## SnGe3O8 (Immm)
PBE+D3 results
calculated band gap: 0.98 eV

## ordered W0.5Mo0.5O3 (Cmcm)
PBEsol results
calculated band gap: 0.29 eV

## Se (P3_121), +4.5% biaxial strain in the (0001) plane
HSE06@PBE results
calculated band gap: 1.44 eV
measured: unstrained Se (hexagonal selenium, P3121): band gap = 1.8 eV (quoted experimental value)

## Hf5Nb3 (Pm)
LDA results
calculated band gap: 0.00 eV